Computed values

formula & symmetry & case & theory & volume [Å3/atom] & experimental value \\
\hline
ZnXe7I8F56 & C2/m & - & r²SCAN+rVV10 & 16.2 & - \\
Ge$_{3}$Si & P$\bar{4}$m2 & - & r²SCAN+rVV10 & 21.9 & - \\
Hf$_{3}$Sc$_{5}$N$_{8}$ & R$\bar{3}$m & - & r²SCAN+rVV10 & 11.4 & - \\
Ni$_{27}$YSi$_{26}$ & Pm$\bar{3}$m & - & r2SCAN & 11.3 & - \\
Cd2SiTe4 & I-4 & - & r2SCAN & 33.2 & - \\
CuPtSbS2 & Cmc21 & - & HSE06+D3 & 18.2 & - \\
Al$_{2}$V$_{3}$C & P4$_{1}$32 & - & r2SCAN & 12.2 & - \\
Sn$_{3}$Be$_{8}$RuSi$_{4}$P$_{16}$ & I$\bar{4}$ & - & r2SCAN & 17.9 & - \\
ZnHfF6 & R-3 & - & r2SCAN & 14.5 & - \\
SnPbTe$_{2}$ & R$\bar{3}$m & - & r2SCAN & 33.6 & - \\
Mo$_{8}$VCa$_{7}$O$_{32}$ & P1 & - & r²SCANh & 12.7 & - \\
Co2Ir & Cmcm & no spin & r²SCAN+rVV10 & 11.4 & - \\
Ti$_{9}$C$_{2}$N$_{4}$ & P$\bar{3}$c1 & - & PBEsol & 11.2 & - \\
V$_{8}$Ca$_{7}$NaO$_{16}$ & C2/m & - & HSE06 & 11.4 & - \\
Zr$_{2}$PSe$_{2}$ & R$\bar{3}$m & - & r2SCAN & 23.1 & - \\
K$_{2}$N$_{2}$O$_{5}$ & Ima2 & - & r2SCAN & 15.3 & - \\
BiCdAs & C2/m & - & r²SCAN+rVV10 & 26.1 & - \\
Ti$_{3}$Se$_{3}$S & Cm & - & r²SCAN+rVV10 & 19.0 & - \\
Dy2FeN3 & Immm & - & PBEsol & 12.2 & - \\
GaCu$_{3}$S$_{4}$ & I$\bar{4}$2m & - & r2SCAN & 17.9 & - \\
Mo3Se4 & R-3 & - & PBEsol & 20.7 & volume = 21.06 Å³/atom (diffraction) \\
wolframite-type MgMoO4 & P2/c & - & r2SCAN & 10.8 & MgMoO4 (C2/m): volume = 13.23 Å³/atom (293 K, diffraction) \\
In$_{3}$CuP$_{2}$Te$_{2}$ & P$\bar{4}$m2 & - & r2SCAN & 27.9 & - \\
Ga$_{4}$Rh$_{4}$Sr$_{3}$ & I$\bar{4}$3m & - & r2SCAN & 21.1 & - \\
Zr$_{2}$BiO$_{2}$ & P$\bar{3}$m1 & - & r²SCAN+rVV10 & 16.8 & - \\
GaMg$_{15}$ & P$\bar{6}$m2 & - & r2SCAN & 22.0 & - \\
Ba2Zn(PO4)2 & C2/m & - & r2SCAN & 16.2 & - \\
RhSr$_{4}$O$_{6}$ & R$\bar{3}$c & - & r2SCAN & 14.7 & - \\
CaPd2Ag & I4/mmm & - & r2SCAN & 17.9 & - \\
ReTi & Pm$\bar{3}$m & - & r2SCAN & 14.9 & volume = 15.16 Å³/atom (diffraction) \\
Ag$_{2}$Sr & Imma & - & r²SCAN+rVV10 & 24.9 & volume = 25.57 Å³/atom (diffraction) \\
AlTl$_{7}$Sb$_{8}$ & F$\bar{4}$3m & - & r²SCAN+rVV10 & 35.7 & - \\